TaTeF2 (P4/mmm)
functional: DFT-PBEsol
density of states within about 0.2 eV of the Fermi level: 0.517 states/eV per atom
mean Fermi velocity: 4.980 10⁵ m/s

AlGaNAs (Pmm2), uniaxial [001] strain of -1%
functional: DFT-PBE
density of states within about 0.2 eV of the Fermi level: 0.139 states/eV per atom

VNiSi (F-43m), +4.5% biaxial strain in the (111) plane
functional: DFT-PBE
density of states within about 0.2 eV of the Fermi level: 1.303 states/eV per atom
mean Fermi velocity: 1.320 10⁵ m/s
spin polarisation near the Fermi level: 85.38 %
largest spin moment on one atom: 0.846 μB

CaY6Li (P-6m2)
functional: DFT-r2SCAN
density of states within about 0.2 eV of the Fermi level: 1.972 states/eV per atom

Ga2AgHf (P4/mmm)
functional: DFT-PBE
density of states within about 0.2 eV of the Fermi level: 0.332 states/eV per atom
mean Fermi velocity: 7.047 10⁵ m/s

L10 PdFe
functional: AM05+SOC
density of states within about 0.2 eV of the Fermi level: 0.744 states/eV per atom
mean Fermi velocity: 4.253 10⁵ m/s
largest spin moment on one atom: 3.012 μB
expt.: ordered moment 3.01 μB (for Fe, extrapolated from room temperature to 0 K, by neutron diffraction)

Al2CuCo (R3m), +1% (10-10) biaxial strain
functional: DFT-PBE
density of states within about 0.2 eV of the Fermi level: 0.759 states/eV per atom
mean Fermi velocity: 3.133 10⁵ m/s
spin polarisation near the Fermi level: -48.10 %
largest spin moment on one atom: 1.089 μB
energy relative to the unstrained cell: 1.291 meV/atom
mean in-plane stress, positive in tension: 1.587 GPa

Nb2Mo2CN3 (P3m1)
functional: PW91
density of states within about 0.2 eV of the Fermi level: 0.340 states/eV per atom

BaSrNb2O6 (P4/mmm), at 20 GPa
functional: DFT-r2SCAN
density of states within about 0.2 eV of the Fermi level: 0.227 states/eV per atom

AuGaSSe (Cm), +0.5% biaxial strain in the (001) plane
functional: r2SCAN+D3(BJ)
remark: doubtful
density of states within about 0.2 eV of the Fermi level: 0.090 states/eV per atom

β-MoGe2 (I4/mmm), -0.5% (001) biaxial strain
functional: revTPSS
density of states within about 0.2 eV of the Fermi level: 0.218 states/eV per atom
mean Fermi velocity: 4.067 10⁵ m/s

Mo (Im-3m)
functional: r2SCAN+rVV10
density of states within about 0.2 eV of the Fermi level: 0.559 states/eV per atom
mean Fermi velocity: 8.374 10⁵ m/s
Drude plasma energy (mean over directions): 8.676 eV
resistivity times mean free path, ρλ (mean over directions): 6.239 10⁻¹⁶ Ω m²
expt.: plasma energy 7.5 eV; Mo (Im-3m): product of resistivity and mean free path 6.2 10⁻¹⁶ Ω m² (film, 295 K, by Fuchs' model, Fuchs-Sondheimer fit of resistivity against thickness)

InBAs2 (P-4m2), +4.5% biaxial (001) strain at constant perpendicular cell length
functional: DFT (LDA)
density of states within about 0.2 eV of the Fermi level: 0.044 states/eV per atom
energy relative to the unstrained cell: 41.24 meV/atom
mean in-plane stress, positive in tension: 6.788 GPa

Ru2TaPt (Fm-3m)
functional: AM05+SOC
density of states within about 0.2 eV of the Fermi level: 1.370 states/eV per atom
mean Fermi velocity: 2.529 10⁵ m/s

AlCuPd2 (P-6m2), pressure: 4 GPa
functional: DFT-r2SCAN
density of states within about 0.2 eV of the Fermi level: 0.459 states/eV per atom

Sn2Ag5Zr (Pmm2), -1% (100) biaxial strain
functional: DFT-PBEsol
density of states within about 0.2 eV of the Fermi level: 0.440 states/eV per atom
energy relative to the unstrained cell: 1.918 meV/atom
mean in-plane stress, positive in tension: -1.652 GPa

Ni6PtMn (P4/mmm)
functional: DFT-PBEsol
density of states within about 0.2 eV of the Fermi level: 1.541 states/eV per atom
spin polarisation near the Fermi level: -35.42 %
largest spin moment on one atom: 3.101 μB

TiSe2 (P4_2/nmc)
functional: DFT-PBE
remark: doubtful
density of states within about 0.2 eV of the Fermi level: 0.244 states/eV per atom

CdZn9 (Amm2), -0.75% biaxial strain in the (001) plane
functional: DFT-PBEsol
remark: doubtful: the k-mesh, or the interpolation on it, may be too coarse
density of states within about 0.2 eV of the Fermi level: 0.234 states/eV per atom

IrCo2NiPt4 (P4/mmm)
functional: DFT-PBEsol
density of states within about 0.2 eV of the Fermi level: 1.569 states/eV per atom
spin polarisation near the Fermi level: -48.01 %
largest spin moment on one atom: 1.666 μB

TaTiN2 (P3m1), at the lattice parameters of TiWN2
functional: DFT-PBE
density of states within about 0.2 eV of the Fermi level: 0.673 states/eV per atom
mean Fermi velocity: 2.994 10⁵ m/s

BiInCa3Ba3O2 (P-4m2)
functional: revPBE+D3(BJ)
remark: doubtful
density of states within about 0.2 eV of the Fermi level: 0.207 states/eV per atom

TaGeSi (I4mm), -0.75% (001) biaxial strain
functional: DFT-PBEsol
density of states within about 0.2 eV of the Fermi level: 0.280 states/eV per atom
mean Fermi velocity: 7.547 10⁵ m/s

L10 NiPt, pressure: 4 GPa
functional: AM05
density of states within about 0.2 eV of the Fermi level: 1.896 states/eV per atom

Cu2Li4GeSb (P-4m2), +2.4% (100) biaxial strain
functional: DFT-PBE
density of states within about 0.2 eV of the Fermi level: 0.214 states/eV per atom
energy relative to the unstrained cell: 6.410 meV/atom
mean in-plane stress, positive in tension: 2.884 GPa

HfWZrC3 (P3m1)
functional: DFT-PBEsol
density of states within about 0.2 eV of the Fermi level: 0.253 states/eV per atom

NiCo5Ir2 (C2/m), uniaxial [100] strain of -1.6%
functional: DFT-PBEsol
density of states within about 0.2 eV of the Fermi level: 1.268 states/eV per atom
spin polarisation near the Fermi level: -27.49 %
largest spin moment on one atom: 1.744 μB
energy relative to the unstrained cell: 3.596 meV/atom
uniaxial stress, positive in tension: -6.287 GPa

TaGeC2 (P6_3mc), at the lattice parameters of TaSiC2
functional: DFT (LDA)
remark: doubtful
density of states within about 0.2 eV of the Fermi level: 0.324 states/eV per atom

rock-salt GaAs (Fm-3m)
functional: PBE+D4
density of states within about 0.2 eV of the Fermi level: 0.545 states/eV per atom
mean Fermi velocity: 9.586 10⁵ m/s
energy relative to the zinc blende structure: 243.6 meV/atom

MnTe (P6_3/mmc), +1.5% biaxial (11-20) strain at constant perpendicular cell length
functional: DFT-PBEsol
remark: doubtful
density of states within about 0.2 eV of the Fermi level: 0.333 states/eV per atom

Al3Cu (Pm-3m)
functional: DFT-r2SCAN
density of states within about 0.2 eV of the Fermi level: 0.343 states/eV per atom
mean Fermi velocity: 12.48 10⁵ m/s
shear modulus (Hill average): 44.94 GPa
Young's modulus (Hill average): 118.1 GPa
energy relative to the C2/m structure: 17.35 meV/atom
Poisson's ratio (Hill average): 0.314

rock-salt YS
functional: revPBE
density of states within about 0.2 eV of the Fermi level: 0.461 states/eV per atom
mean Fermi velocity: 8.613 10⁵ m/s